Zn2In2As2SeS (Pm), +1.12% shear strain between [100] and [010]
functional: PBE0
calculated E_gap: 1.5 eV

V8Ni (I4/mmm)
functional: BLYP
remark: doubtful: it includes the strain energy of another functional's geometry
formation energy from the elements: -0.1 eV/atom

Mg3La4Ge (P4/mmm), +0.5% (110) biaxial strain
functional: PET-OMAD-S (machine-learned potential)
energy difference ΔE with respect to the unstrained lattice: 0.332 meV/atom
direction-averaged in-plane stress σip (positive for tension): 0.352 GPa

CaHfSiO5 (C2/c)
functional: MACE-MPA-0 (machine-learned potential)
V/N: 13 Å^3/atom

Mn3Co3Ni2 (Immm), +1% (100) biaxial strain
functional: r2SCAN meta-GGA
magnetic moment: 1.8 μB per atom

NaAgTlAlS4 (I-4)
functional: HSE06 hybrid DFT
calculated smallest direct gap: 2.432 eV
hole eff. mass (directional harmonic avg.): 1.261 m_0

IrCo2Ni8 (C2/m)
functional: GGA-PBEsol
minimum distance from Ni to its nearest neighbors: 2.412 angstrom
maximum first-shell Ni–neighbour separation r_max: 2.551 angstrom

urea phase IV (CH4N2O), at a pressure of 2 GPa
functional: HISS
calculated smallest direct gap: 7.991 eV
hole eff. mass (directional harmonic avg.): 3.220 m_0

Pd2VMo2Se10 (P-3m1)
functional: r2SCAN+rVV10
remark: doubtful: it includes the strain energy of another functional's geometry
formation energy from the elements: -0.4 eV/atom

Rb2Cd2PBi (P4mm)
functional: PET-MAD-S 1.6 (machine-learned potential)
remark: without LO-TO splitting
top zone-centre optical mode: 213 1/cm

PbMgSeTe (P2/m)
functional: SOGGA
V/N: 27 Å^3/atom

Co4ZnSi3 (R3), -1.6% (0001) biaxial strain
functional: r2SCAN meta-GGA
V/N: 11 Å^3/atom

BSiSbN4 (R3)
functional: RPA@r2SCAN
formation energy from the elements: -0.3 eV/atom

La3Li2Ga2 (C2/m)
functional: r2SCAN meta-GGA
density of states within about 0.2 eV of the Fermi energy: 0.813 states/eV per atom

LaFeIrGa2 (I-4m2)
functional: MACE-MPA-0 (machine-learned potential)
remark: doubtful: it relaxed to a cell whose proportions differ from the given one's by over 8%; without LO-TO splitting
top zone-centre optical mode: 213 1/cm

CoRuNi4Zn2C2 (I4/mmm)
functional: PET-OMat-S (machine-learned potential)
bulk modulus B0: 204 GPa

CsPbBr3 (R-3c)
functional: TPSS
remark: doubtful: it includes the strain energy of another functional's geometry
relative energy E_rel (reference: Pnma structure): -2.16 meV/atom

Al4PSb3 (R3m)
functional: HSE06 hybrid DFT
calculated E_gap: 0.9 eV

Pt7Cu (Fm-3m), at a pressure of 5 GPa
functional: r2SCAN meta-GGA
V/N: 15 Å^3/atom
observed: Pt7Cu (Fm-3m) at ambient pressure: volume = 14.77 Å³/atom (diffraction)

V5Ru3 (P4/mmm), +0.75% (001) biaxial strain
functional: rVV10
density of states within about 0.2 eV of the Fermi energy: 1.168 states/eV per atom
energy difference ΔE with respect to the unstrained lattice: 1.855 meV/atom
direction-averaged in-plane stress σip (positive for tension): 2.893 GPa

AlGaPbBr6 (R3), under uniaxial strain of +0.5% in the [11-20] direction
functional: SevenNet-0+D3(BJ) (machine-learned potential)
V/N: 33 Å^3/atom

TiSn2O6 (P-31m), on the lattice of ZrSn2O6
functional: HSE06 hybrid DFT
calculated smallest direct gap: 3.741 eV

Ni2HgGa (P42/mmc)
functional: r2SCAN meta-GGA
V/N: 14 Å^3/atom

2H-germanium carbide
functional: PET-MAD-S 1.6 (machine-learned potential)
V/N: 12 Å^3/atom